Calculated properties

Calculations on WSi2O6 (space group C2/c, No. 15) with DFT (PBEsol) yield a calculated Eg of 0.18 eV.

With HSE06 hybrid DFT, we obtain for a (10-10)-oriented surface of MgIn2As2 (space group P63/mmc, No. 194) (film 10.5 angstroms in thickness) a calculated Eg of 0.00 eV.

With DFT (PBEsol), we obtain for Sr2PtAl (space group R3m, No. 160) a calculated Eg of 0.00 eV.

With HSE06 hybrid DFT, we obtain for a (110) surface slab of Sc4PdIn3 (approximately 9 Å thick, indexed in the ordered unit cell, with Tl on the outermost In sites) a calculated Eg of 0.00 eV.

With r2SCAN+SOC, we obtain for a (100)-oriented surface of Ta3Mo (space group Pmma, No. 51) (film 9.2 angstroms in thickness) a calculated Eg of 0.00 eV.

With HSE06 hybrid DFT, we obtain for a (10-11) film of MgB2 (about 11 Å thick, with Au for the outermost Mg) a calculated Eg of 0.00 eV.

Calculations on a (110) surface slab of Sc2PdCu2 (approximately 12 Å thick, indexed in the ordered unit cell, with Au on the outermost Cu sites) with HSE06 hybrid DFT yield a calculated Eg of 0.00 eV.

Calculations on Sr6TeS4Se (space group C2/m, No. 12) with HSE12s yield a calculated Eg of 2.94 eV.

Calculations on a (010) surface slab of AgAlTe2 (≈9-Å-thick layer, film plane {110} in the underlying cubic frame) with DFT (PBEsol) yield a calculated Eg of 0.69 eV.

Calculations on a (100)-oriented surface of AuAg2 (space group Immm, No. 71) (film 8.5 angstroms in thickness) with MS0 yield a calculated Eg of 0.00 eV.

Calculations on the (100) surface of Pt2Sn (space group I4/mmm) (7.8 Å film) with DFT (PBEsol) yield a calculated Eg of 0.00 eV.

Calculations on a (101)-oriented surface of Ti2Te (space group I4/mmm, No. 139) (film 13.0 angstroms in thickness) with HISS yield a calculated Eg of 0.00 eV.

Calculations on ordered GaSe0.5S0.5 (space group R3m, No. 160) with HSE06@PBE yield a calculated Eg of 2.07 eV.

With r2SCAN meta-GGA, we obtain for a (100) surface slab of LaIrAl3 (~9 Å thick, outermost Al replaced by Ga) a calculated Eg of 0.00 eV.

Calculations on a (100)-oriented surface of Sr2Pd4As3 (space group I-4m2, No. 119) (film 8.5 angstroms in thickness) with HSE12s yield a calculated Eg of 0.00 eV.

With r2SCAN meta-GGA, we obtain for a (110)-oriented surface of CaMoO4 (space group I41/amd, No. 141) (film 7.8 angstroms in thickness) a calculated Eg of 4.09 eV. Experimentally, bulk CaMoO4 (tetragonal scheelite, I41/a) has a band gap of 3.79 eV (powder, UV-vis diffuse reflectance).

With PBEsol+D3(BJ), we obtain for InGa3P2Sb2 (space group P-4m2) (remark: doubtful: the gap is so narrow that the bands may be crossed or inverted) a calculated Eg of 0.02 eV.

Calculations on a (11-20)-oriented surface of Zr6AlN (space group R-3, No. 148) (film 4.2 angstroms in thickness) with DFT (PBEsol) yield a calculated Eg of 0.00 eV.

Calculations on La2GaAl5 (space group Amm2) with r2SCAN meta-GGA yield a calculated Eg of 0.00 eV.

With rVV10, we obtain for a (110)-oriented surface of Au2AgZn (space group P4/mmm, No. 123) (film 10.4 angstroms in thickness) a calculated Eg of 0.00 eV.

With AM05, we obtain for Ta5Mo (space group Cmmm, No. 65) a calculated Eg of 0.00 eV.

Calculations on a (010)-oriented surface of Ca2Cu2Ga (space group C2/c, No. 15) (film 8.3 angstroms in thickness) with r2SCAN meta-GGA yield a calculated Eg of 0.00 eV.

With rev-vdW-DF2, we obtain for an isolated sheet of ordered W0.5Mo0.5S0.5Se1.5 (space group Pm, No. 6) (2 ML) a calculated Eg of 1.10 eV.

With HSE06 hybrid DFT, we obtain for the (110) surface of Rb2HgO2 (space group I4/mmm) (8.7 Å film) a calculated Eg of 3.49 eV.

Calculations on a (10-10) surface slab of K2AlF6 (~10 Å thick, indexed on the ordered crystal's axes) with HSE06 hybrid DFT yield a calculated Eg of 0.00 eV.

Calculations on a (010)-oriented surface of YPtAg (space group Cmcm, No. 63) (film 14.3 angstroms in thickness) with HSE06 hybrid DFT yield a calculated Eg of 0.00 eV.

With r2SCAN meta-GGA, we obtain for the (11-20) surface of YRhAl4Ge2 (space group R-3m) (6.1 Å film) a calculated Eg of 0.00 eV.

With r2SCAN meta-GGA, we obtain for the (010) surface of ZrNi5B2 (space group Immm) (15.2 Å film) a calculated Eg of 0.00 eV.

With HISS, we obtain for a (110)-oriented surface of TaMo2 (space group P4/mmm, No. 123) (film 9.0 angstroms in thickness) a calculated Eg of 0.00 eV.

With HSE06+D3(BJ), we obtain for LaOBiS2 (space group P4/nmm, No. 129) a calculated Eg of 1.34 eV. In experiments on LaOBiS2 (P4/nmm), the band gap is 1.1 eV (layered BiS2-type, ceramic, 300 K, ultraviolet photoemission).

With r2SCAN meta-GGA, we obtain for CaMgRu2O6 (space group P312, No. 149) (remark: not the ground state) a calculated Eg of 0.00 eV.

Calculations on Mn3ReO6 (space group P21/c, No. 14) with r2SCAN meta-GGA (remark: not the ground state; doubtful) yield a calculated Eg of 0.00 eV.